Sr6N2BiSb in Fm-3m by r2SCAN → polycrystalline shear modulus in the Voigt-Reuss-Hill approximation 40.86 GPa, Hill-averaged Young's modulus 95.92 GPa, elastic constant C11 106.1 GPa, elastic constant C12 20.45 GPa, elastic constant C44 39.60 GPa
Ta3NbWMo3 in Cmm2 by r2SCAN+rVV10 → density of states N(E) averaged over approximately E_F ± 0.2 eV 0.694 states/eV per atom
Pb4PtO6 in R-3c by PBE (remark: doubtful) → directionally averaged hole effective mass (harmonic mean) 0.859 m_e
Ca2ZrTiO6 in Amm2, on the lattice of Pb2ZrTiO6 by PBE → mean nearest-neighbour distance 2.016 angstrom, ⟨d_NN⟩ (Ca site, 8-fold coordination) 2.683 angstrom
ScIn2AlO6 in P-6m2, on the lattice of ScGa2AlO6 by r2SCAN+rVV10 (remark: doubtful) → electron band mass 0.70 m_e
A15 Nb3Sb, -3.6% biaxial strain in the (001) plane by LDA (remark: without LO-TO splitting) → highest Γ-point phonon frequency 282 cm^-1; vs experiment: unstrained Nb3Sb (Pm-3n): highest zone-centre phonon 257 cm⁻¹ (single crystal, 283 K, Raman scattering)
Fe2Co3Ni3 in R-3m by SevenNet-0 (machine-learned potential) → atomic volume 10.9 Å³ per atom
CoRuSn4 in P4/mmm by RPBE → K_0 100 GPa
ZrNbN2 in P4/mmm by PBE → Debye temperature from elastic constants 631.8 K
La2NiSiTe6 in P4/mmm, at 5 GPa by r2SCAN → atomic volume 26.7 Å³ per atom
HfTaNbZrO8 in Cmm2, +1% uniaxial strain along [100] by r2SCAN → atomic volume 12.4 Å³ per atom
Fe2CoNi in Fm-3m, at 6 GPa by PBEsol → atomic volume 10.8 Å³ per atom